Computed values

Measurements on unstrained CsBr (Pm-3m) find a band gap of 7.3 eV. Within PBEsol, B2 cesium bromide (-2.4% biaxial strain in the (110) plane) is found to have a calculated energy band gap of 4.48 eV. cubic La2FeHfS6 (lanthanum iron hafnium sulfide) (space group No. 225) was studied in SevenNet-0 (machine-learned potential), where its average volume per atom equals 20.5 A^3/atom. Within rigid-ion Morse (force field), Ge2Si3O10 (space group C2) is found to have an average volume per atom of 23.8 A^3/atom. Within PBE, tetragonal magnesium metatitanate (MgTiO3) (space group No. 140) (remark: doubtful) is found to have an electron effective mass of 0.81 m_0. KSrFe4As4 (space group C2/m) (+0.5% uniaxial strain along [001]) was studied in PBE, where its electronic density of states near the Fermi level (within about 0.2 eV) equals 0.878 states/eV per atom. Within PBE, NaLaW2Se8 (space group I-4) is found to have a calculated energy band gap of 0.53 eV. trigonal Ir-Cu compound IrCu2 (space group No. 164) (-3% biaxial strain in the (0001) plane) was studied in PBEsol, where its average volume per atom equals 12.0 A^3/atom. orthorhombic BaSrF2Cl2 (space group No. 74) (-0.5% uniaxial strain along [010]) was studied in PBE+D3(BJ), where its average volume per atom equals 21.8 A^3/atom. CdSnO3 (space group R32) was studied in MACE-MPA-0+D3(BJ) (machine-learned potential), where its average volume per atom equals 13.1 A^3/atom. tetragonal Sn4SeTe3 (space group No. 123) (-3% biaxial strain in the (001) plane) was studied in PBE, where its avg. in-plane stress (+ = tension) equals -4.287 GPa. Within r2SCAN, orthorhombic Ag-Cu-Au-In compound Ag4CuAuIn2 (space group No. 25) is found to have a formation energy per atom of -0.05 eV atom⁻¹. L12 PtAu3 was studied in PBE, where its bulk modulus B equals 160 GPa. As measured, ZnBi (P63mc) has a volume of 33.44 Å³/atom (diffraction). Within LDA, orthorhombic Zn-Bi compound ZnBi (space group No. 61) is found to have an average volume per atom of 25.5 A^3/atom. Within PBEsol, LiMgPdSn-type RuFeCoSi is found to have a mean carrier speed at the Fermi energy of 3.097 10⁵ m/s, a shear modulus (VRH average) of 101.0 GPa, a VRH-averaged elastic modulus E of 266.7 GPa, a C11 of 344.6 GPa, a C12 of 198.0 GPa and a C44 of 125.3 GPa. Experiment gives PbHfO3 (Pbam) a volume of 14.12 Å³/atom (diffraction). tetragonal lead hafnate (PbHfO3) (space group No. 87) was studied in PBE, where its average volume per atom equals 17.8 A^3/atom. Within LDA, tetragonal Pb2AlTaO6 (lead aluminum tantalum oxide) (space group No. 123) is found to have a lowest zone-center optical phonon frequency (negative if imaginary) of 19.07 cm^-1.